{"compound": "tetradymite-type Sb₂SeTe₂", "system": "Au_{Sb}, 1 of 14 replaced", "method": "mBEEF", "remark": "doubtful: it includes the strain energy of another functional's geometry", "substitution energy [eV]": 0.69}
{"compound": "intermetallic Pt₂Ni₃CuAl₆", "space_group": "Cm", "system": "Ga_{Pt} (next to 8 Al, 1 Cu, 4 Ni and 1 Pt), 1 of 6 replaced", "method": "r²SCAN", "a [Å]": 12.52, "b-axis length [Å]": 4.166, "cell length c [Å]": 7.273, "avg. dopant–NN distance (14 neighbors) [Å]": 2.755, "volume change per atom [%]": 0.305}
{"compound": "intermetallic Mg₂RuPt₉", "space_group": "P4/mmm", "system": "Ir_{Pt} (site 3 of 4), 1 of 18 replaced", "method": "PET-MAD-S 1.6 (machine-learned potential)", "substitution energy [eV]": 0.68}
{"compound": "iron monoaluminide (FeAl)", "space_group": "Imma", "system": "(001) surface, 16.3 Å slab", "method": "HSE", "computed E_gap [eV]": 0.00, "observed": "bulk FeAl (Pm-3m): band gap = 0 eV (metallic, no gap)"}
{"compound": "MgVO₃ (magnesium vanadium oxide)", "space_group": "Cmcm", "method": "AM05", "computed largest Eg near the Fermi energy [eV]": 2.470, "computed gap between the highest occupied and lowest unoccupied levels [eV]": 0.662}
{"compound": "Mo₅Se₈Te₂", "space_group": "Cm", "system": "two-dimensional crystal, 2-layer-thick film", "method": "r²SCAN", "valence band maximum below the vacuum level [eV]": 5.17}
{"compound": "intermetallic Ba₆Pd₂Zn", "space_group": "P3̄1m", "system": "(112̄0) surface, 7.9 Å slab", "method": "r²SCAN", "WF [eV]": 2.17}
{"compound": "BaCaFe₂O₆ (barium calcium iron oxide)", "space_group": "P4/mmm", "method": "HSE", "average DOS within approximately ±0.4 eV of the Fermi level [states/eV per atom]": 0.092, "spin polarization near the Fermi level [%]": 97.93, "maximum site-projected spin moment [Bohr magnetons]": 3.601}
{"compound": "HfMoPt₄Si₆ (hafnium molybdenum platinum silicide)", "space_group": "Pm", "system": "Ge_{Si} (next to 2 Hf, 2 Mo and 2 Pt), 1 of 12 replaced", "method": "GGA-PBEsol", "substitution energy [eV]": 0.45}
{"compound": "Ba2CuO2F", "space_group": "R-3m", "system": "neutral O vacancy, 42-atom cell", "method": "HSE", "computed largest Eg near the Fermi energy [eV]": 2.054, "computed gap between the highest occupied and lowest unoccupied levels [eV]": 2.054}
{"compound": "Pt₇Sb (platinum antimonide)", "space_group": "Fm3̄m", "system": "v_{Pt}⁰ (next to 10 Pt and 2 Sb), 32-atom supercell, Pt-rich conditions", "method": "GGA-PBEsol", "formation enthalpy [eV]": 0.55}
{"compound": "Sr₂Sc₂O₅ (strontium scandium oxide)", "space_group": "C2/m", "system": "(010) surface, 8.2 Å slab", "method": "r²SCAN", "surface formation energy [J/m2]": 1.09}
{"compound": "Pd6Sb2P", "space_group": "P-62m", "method": "HSEsol", "computed E_gap [eV]": 0.00}
{"compound": "intermetallic BaAuSn₃", "space_group": "I4mm", "method": "r²SCAN", "a [Å]": 5.057, "cell length c [Å]": 11.20, "observed": "a = 4.997, c = 11.111 Å (293 K, diffraction)"}
{"compound": "intermetallic Fe₂Co₃Ni₄", "space_group": "C2/m", "method": "HSE", "average DOS within approximately ±0.2 eV of the Fermi level [states/eV per atom]": 0.273, "spin polarization near the Fermi level [%]": -27.74, "maximum site-projected spin moment [Bohr magnetons]": 3.308}
{"compound": "Li₂MgZnN₂ (lithium magnesium zinc nitride)", "space_group": "R3m", "method": "GGA-PBEsol", "computed Eg^dir [eV]": 1.410}
{"compound": "intermetallic TiMo", "space_group": "Pm3̄m", "method": "r²SCAN", "average DOS within approximately ±0.4 eV of the Fermi level [states/eV per atom]": 1.498, "ΔH_mix from the Im3̄m end members Mo and Ti [meV atom⁻¹]": -79.17}
{"compound": "antiperovskite Fe₃NiN", "method": "GGA-PBEsol", "average DOS within approximately ±0.4 eV of the Fermi level [states/eV per atom]": 1.114, "spin polarization near the Fermi level [%]": -43.17, "G_Hill [GPa]": 74.84, "modulus of elasticity (Hill average) [GPa]": 193.0, "elastic tensor component C11 [GPa]": 286.4, "elastic tensor component C12 [GPa]": 86.13}
{"compound": "Mo6GaSi", "space_group": "Pm-3", "system": "As substituting for Si, 1 in 4", "method": "N12", "remark": "doubtful: it includes the strain energy of another functional's geometry", "substitution energy [eV]": 0.94}
{"compound": "TiMo₃S₆Te₂", "space_group": "P1", "method": "rVV10", "remark": "doubtful: it relaxed to a cell whose proportions differ from the given one's by over 8%", "average DOS within approximately ±0.4 eV of the Fermi level [states/eV per atom]": 0.407}
{"compound": "Ca₂MgPd₃Sb₄ (calcium magnesium palladium antimonide)", "space_group": "P4̄m2", "system": "Sbᵢ⁰, 30-atom host supercell", "method": "HSE", "average DOS within approximately ±0.4 eV of the Fermi level [states/eV per atom]": 0.282}
{"compound": "intermetallic TaPd₂Zn", "space_group": "P4/mmm", "system": "(110) surface, 6.0 Å slab", "method": "r²SCAN", "WF [eV]": 4.39}
{"compound": "Li₃SbNi₂O₆", "space_group": "C2/m", "method": "r²SCAN", "a [Å]": 5.171, "b-axis length [Å]": 8.954, "cell length c [Å]": 5.125, "observed": "a = 5.183, b = 8.968, c = 5.158 Å (powder, X-ray diffraction, on the paper's own axes)"}
{"compound": "1T-tantalum disulphide", "system": "Zr_{Ta}, 11.1% Zr substitution", "method": "HSE06+D3(BJ)", "average DOS within approximately ±0.4 eV of the Fermi level [states/eV per atom]": 0.323}